Formula  Symmetry  Theory  Remark  Formation energy from the elements [eV/atom]  expt.
AlFeLa2O6  No. 123  GGA-PBE  doubtful: it includes the strain energy of another functional's geometry  -2.82  -
HfAl2CaO6  No. 155  GGA-PBEsol  -  -3.17  -
tetragonal GeS2  No. 122  r²SCAN  -  -0.41  GeS2 (P21/c): formation enthalpy = -125 kJ/mol, or -0.431 eV per atom (at 298 K, by fluorine bomb calorimetry)
anti-Ruddlesden-Popper Na4OI2  -  SevenNet-l3i5 (machine-learned potential)  -  -1.34  -